{"compound": "Rh3PtTe8", "space_group": "C2/m", "system": "neutral B interstitial, simulation box of 36 atoms", "method": "r²SCAN+SOC", "density of states within about 0.4 eV of the Fermi level [states/eV per atom]": 0.359}
{"compound": "Co2FeSi", "space_group": "Fm-3m", "system": "Bi dopant on a Fe site, dopant: Bi, 25%", "method": "PBEsol+DMFT", "largest lasting moment of a d shell in the paramagnet [μB]": 2.477, "largest instantaneous moment of a d shell [μB]": 2.687}
{"compound": "Sc6InGaAl4N12", "space_group": "Cm", "method": "r2SCAN meta-GGA", "density [g/cm³]": 3.914, "mean distance to the nearest neighbour [Å]": 1.985, "lattice constant a [Å]": 32.41, "lattice constant b [Å]": 3.345, "lattice constant c [Å]": 5.807, "β of the conventional cell [°]": 100.2}
{"compound": "InAlS2", "space_group": "Ima2", "system": "(010) face, t_film = 9.0 Å", "method": "r2SCAN meta-GGA", "ionization potential [eV]": 5.78}
{"compound": "SrPtAs", "space_group": "P-6m2", "method": "DFT (PBEsol)", "volume [Å³ per atom]": 23.1}
{"compound": "Ag4Hg2SeSI4", "space_group": "Cm", "method": "r2SCAN meta-GGA", "bulk modulus [GPa]": 25}
{"compound": "Zr3MoC2N2", "space_group": "P1", "system": "neutral C vacancy (next to 1 Mo and 5 Zr), 32 atoms per supercell, pure elements as reference", "method": "r2SCAN meta-GGA", "formation energy [eV]": 1.69}
{"compound": "B8 BaO", "system": "(10-10) face, t_film = 9.7 Å", "method": "HSE06 hybrid DFT", "calculated band gap [eV]": 1.73, "observed": "bulk BaO (rocksalt, Fm-3m): band gap = 4.0 eV"}
{"compound": "MnGa2S4", "space_group": "R3m", "system": "nanosheet, 1 monolayer", "method": "rev-vdW-DF2", "cleavage energy [J/m²]": 0.40}
{"compound": "Mg3Pt2Au", "space_group": "P4/mmm", "method": "r2SCAN meta-GGA", "density of states within about 0.4 eV of the Fermi level [states/eV per atom]": 0.242}
{"compound": "CsRbHOCl", "space_group": "Cm", "method": "r2SCAN meta-GGA", "lattice constant a [Å]": 13.41, "lattice constant b [Å]": 4.363, "lattice constant c [Å]": 4.588}
{"compound": "Pt3B", "space_group": "P6322", "system": "S substituting for B, 1 in 6", "method": "DFT (PBEsol)", "density of states within about 0.4 eV of the Fermi level [states/eV per atom]": 0.503}
{"compound": "NaRa2O6At", "space_group": "Fm-3m", "system": "neutral O vacancy, 30 atoms per supercell, pure elements as reference", "method": "GAM", "remark": "doubtful: it includes the strain energy of another functional's geometry", "formation energy [eV]": 1.80}
{"compound": "Ca2HfIr3", "space_group": "P6_3/mmc", "system": "(10-10) face, t_film = 9.8 Å", "method": "r2SCAN meta-GGA", "mean distance to the nearest neighbour [Å]": 2.730, "distance between the film's outermost nuclei [Å]": 8.588, "shortest distance between two atoms [Å]": 2.558}
{"compound": "Ga3BN3P", "space_group": "P3m1", "system": "neutral Ga vacancy (site 1 of 3), 32 atoms per supercell, pure elements as reference", "method": "r²SCAN+D4", "formation energy [eV]": 6.10}
{"compound": "SmPdP", "space_group": "P6_3/mmc", "system": "Co dopant on a Pd site, 1 out of 8", "method": "DFT (PBEsol)", "remark": "doubtful", "substitution energy [eV]": 0.77}
{"compound": "MgTa2O6", "space_group": "P42/mnm", "system": "Pb substituting for Mg, 1 in 4", "method": "r2SCAN meta-GGA", "lattice constant a [Å]": 4.798, "lattice constant c [Å]": 9.361, "mean distance from the doped site to its 6 nearest neighbours [Å]": 2.360, "change in volume per atom [%]": 5.047}
{"compound": "Al3PAs2", "space_group": "Cmc2_1", "method": "TPSS", "remark": "doubtful", "mean electron effective mass [electron masses]": 0.31}
{"compound": "Pt3PdCoNiSi6", "space_group": "Pm", "method": "HISS", "density of states within about 0.4 eV of the Fermi level [states/eV per atom]": 0.099}
{"compound": "Ru3Pt2Ni", "space_group": "P3m1", "system": "(11-20) surface, 5.4 Å film", "method": "HSE06 hybrid DFT", "calculated band gap [eV]": 0.00}
{"compound": "InAl4As3Sb2", "space_group": "C2", "system": "(100) face, t_film = 14.1 Å", "method": "HSEsol", "calculated band gap [eV]": 1.02}
{"compound": "GaAl5P5As", "space_group": "P3m1", "system": "Si dopant on an Al site (site 4 of 5), 1 out of 20", "method": "HSE06 hybrid DFT", "calculated widest gap near the Fermi level [eV]": 1.625, "calculated gap between filled and empty levels [eV]": 0.000}
{"compound": "NbSiC2", "space_group": "Pmn2_1", "system": "(100) face, t_film = 9.5 Å", "method": "rev-vdW-DF2", "remark": "doubtful: it includes the strain energy of another functional's geometry", "surface energy [J/m²]": 2.10}
{"compound": "Ta2Te5Se3", "space_group": "Pm", "method": "r2SCAN meta-GGA", "formation energy [eV per atom]": -0.38}
{"compound": "TlCu2BiCl6", "space_group": "R-3", "method": "WC", "calculated widest gap near the Fermi level [eV]": 1.904, "calculated gap between filled and empty levels [eV]": 1.904}
{"compound": "Bi2OS2", "space_group": "C2/m", "system": "nanosheet, 1 monolayer", "method": "DFT-LDA", "calculated smallest direct gap [eV]": 1.921, "observed": "Bi2OS2 (P4/nmm): optical gap = 0.99 eV (from a Tauc plot that assumes a direct transition, at an unstated temperature, by diffuse reflectance, on a powder)"}
{"compound": "Ta5Mo2", "system": "film with its surfaces parallel to the (001) planes, ~14 Å slab cut parallel to the {310} planes of the cubic parent structure", "method": "HSE06 hybrid DFT", "calculated band gap [eV]": 0.00}
{"compound": "FeAl6Si2", "space_group": "P-62m", "system": "Ge dopant on a Si site, 1 out of 6", "method": "r²SCAN+SOC", "density of states within about 0.4 eV of the Fermi level [states/eV per atom]": 0.344}
{"compound": "V5Mo4Rh", "space_group": "P4/mmm", "method": "DFT (PBEsol)", "elastic constant C33 [GPa]": 415.6, "elastic constant C44 [GPa]": 59.07, "Poisson's ratio (Hill average)": 0.354, "longitudinal speed of sound in a polycrystal [km/s]": 6.277, "transverse speed of sound in a polycrystal [km/s]": 2.986, "elastic Debye temperature [K]": 416.1}
{"compound": "BaAgCrTe3", "space_group": "P2_1/m", "method": "HISS", "remark": "doubtful", "mean electron effective mass [electron masses]": 0.63}
{"compound": "V3Mo8", "space_group": "C2/m", "system": "(100) surface, 9.4 Å film", "method": "r²SCAN+SOC", "work function [eV]": 4.32}
{"compound": "TiW2Mn", "space_group": "F-43m", "system": "(110) face, t_film = 10.8 Å", "method": "DFT (PBEsol)", "work function [eV]": 4.78}